{"compound": "alpha-MnSe", "space_group": "Fm-3m, cubic", "method": "r2SCAN", "remark": "not the ground state", "volume [Å³/atom]": 20.5, "experiment": "volume 20.66 Å³/atom (diffraction)"}
{"compound": "Nb1 Pd2", "space_group": "Immm, orthorhombic", "method": "r2SCAN", "volume [Å³/atom]": 15.6}
{"compound": "Li2SiTe3", "space_group": "Imm2", "method": "HSE06", "volume [Å³/atom]": 29.3}
{"compound": "Ni5CuSb2", "space_group": "R-3m", "method": "HSE06", "volume [Å³/atom]": 12.7}
{"compound": "Hf1 Se2 Ta1 Te2", "space_group": "Cm, monoclinic", "method": "HSE06", "remark": "doubtful: it includes the strain energy of another functional's geometry", "formation energy [eV/atom]": -0.91}
{"compound": "As1 Hf2 Sc1", "space_group": "Cmcm, orthorhombic", "method": "PBEsol", "theoretical band gap [eV]": 0.00}
{"compound": "As2 Sr1 Zr1", "space_group": "P6_3/mmc, hexagonal", "method": "r2SCAN", "volume [Å³/atom]": 25.0}
{"compound": "VCoSi2", "space_group": "P4/nmm", "method": "PBEsol", "density of states within about 0.4 eV of the Fermi level [states/eV per atom]": 0.711, "highest zone-centre vibration of the computed cell [cm⁻¹]": 424.3}
{"compound": "Fe3 Ni1 Pt4", "space_group": "I4/mmm, tetragonal", "method": "PBEsol", "density [g/cm³]": 15.73, "mean distance to the nearest neighbour [Å]": 2.637, "lattice constant a [Å]": 3.804, "lattice constant c [Å]": 14.69, "mean distance from Pt to its 12 nearest neighbours [Å]": 2.659}
{"compound": "Bi1 I1 Se1", "space_group": "P6_3mc, hexagonal", "method": "LDA", "electron effective mass [m_e]": 0.62}
{"compound": "B1 C1 Sc4", "space_group": "Imma, orthorhombic", "system": "(1,1) superlattice", "method": "r2SCAN", "mean distance from B to its 6 nearest neighbours [Å]": 2.390}
{"compound": "Ge2BiAsSe2", "space_group": "Cm", "system": "1 + 1 superlattice", "method": "HSE06+D3(BJ)", "remark": "doubtful", "theoretical band gap [eV]": 0.38}
{"compound": "B1 Cr1 Mo1", "space_group": "P4/mbm, tetragonal", "system": "(1,1) superlattice", "method": "r2SCAN", "formation energy [eV/atom]": -0.25}
{"compound": "As2 Ba1 Ni1 W1", "space_group": "I-4m2, tetragonal", "method": "LDA", "theoretical band gap [eV]": 0.00}
{"compound": "In3 Pt2", "space_group": "P-3m1, trigonal", "method": "LAK", "density of states within about 0.4 eV of the Fermi level [states/eV per atom]": 0.206}
{"compound": "Zr2GaC", "space_group": "R3m", "method": "SevenNet-0 (machine-learned potential)", "elastic constant C44 [GPa]": 32.77, "Poisson's ratio (Hill average)": 0.356, "longitudinal speed of sound in a polycrystal [km/s]": 5.149, "transverse speed of sound in a polycrystal [km/s]": 2.434, "elastic Debye temperature [K]": 314.7}
{"compound": "As1 Sb1 Se2 U2", "space_group": "P-4m2, tetragonal", "system": "(1,1) superlattice", "method": "BEEF-vdW", "magnetic moment [μB/atom]": 0.88}
{"compound": "Ti", "space_group": "P6/mmm", "method": "vdW-DF3-opt1", "theoretical band gap [eV]": 0.00, "experiment": "Ti (hexagonal): band gap 0 eV (a metal, no gap)"}
{"compound": "CrMoP2", "space_group": "P-3m1", "system": "1 + 1 superlattice", "method": "PBEsol", "density of states within about 0.4 eV of the Fermi level [states/eV per atom]": 0.551}
{"compound": "WMoAs2Br2", "space_group": "P3m1", "method": "PBEsol0", "theoretical band gap [eV]": 1.75}
{"compound": "ordered Sr0.5Ca0.5O", "space_group": "R-3m, rhombohedral", "system": "(1,1) superlattice", "method": "r2SCAN", "theoretical band gap [eV]": 3.87}
{"compound": "Cd2 Co2 Cu1 Fe2 Ni1", "space_group": "P-4m2, tetragonal", "method": "PBEsol+DMFT", "largest lasting moment of a d shell in the paramagnet [μB]": 2.420, "largest instantaneous moment of a d shell [μB]": 2.634}
{"compound": "HfTiV6", "space_group": "P21/m", "system": "2 + 2 superlattice", "method": "r²SCAN+D3(BJ)", "formation energy [eV/atom]": 0.07}
{"compound": "Cu3Au-type Pt3Sn", "method": "PBEsol", "density of states within about 0.4 eV of the Fermi level [states/eV per atom]": 0.337}
{"compound": "Al2 Cu1 Li1 Se4", "space_group": "I-4, tetragonal", "method": "r²SCAN+D4", "remark": "doubtful: it includes the strain energy of another functional's geometry", "formation energy [eV/atom]": -1.00}
{"compound": "Lu1 Nb2 O8 Y1", "space_group": "P-1, triclinic", "system": "(2,2) superlattice", "method": "DD-RSH-CAM", "theoretical band gap [eV]": 6.38}
{"compound": "Hf2TaNbCr8", "space_group": "P-4m2", "system": "1 + 1 superlattice", "method": "r2SCAN", "density of states within about 0.4 eV of the Fermi level [states/eV per atom]": 0.644}
{"compound": "Al1 Sb1", "space_group": "P6_3/mmc, hexagonal", "method": "HSE06", "volume [Å³/atom]": 23.1, "experiment": "Al1 Sb1 (F-43m): volume 28.86 Å³/atom (diffraction)"}
{"compound": "ordered Ta0.5Nb0.5PtSe3Te", "space_group": "P3m1, trigonal", "system": "(1,1) superlattice", "method": "WC", "theoretical band gap [eV]": 0.00}
{"compound": "Rh1 Sn2", "space_group": "Cmce, orthorhombic", "method": "PBEsol", "formation energy [eV/atom]": -0.47}
{"compound": "ordered Sc0.5In0.25Al0.25N", "space_group": "Pm, monoclinic", "method": "GAM", "bulk modulus [GPa]": 134}
{"compound": "Li2MnBr2Cl2", "space_group": "Cmmm", "system": "1 + 1 superlattice", "method": "PBEsol", "remark": "doubtful", "hole mass (harmonic mean over directions) [m_e]": 1.691}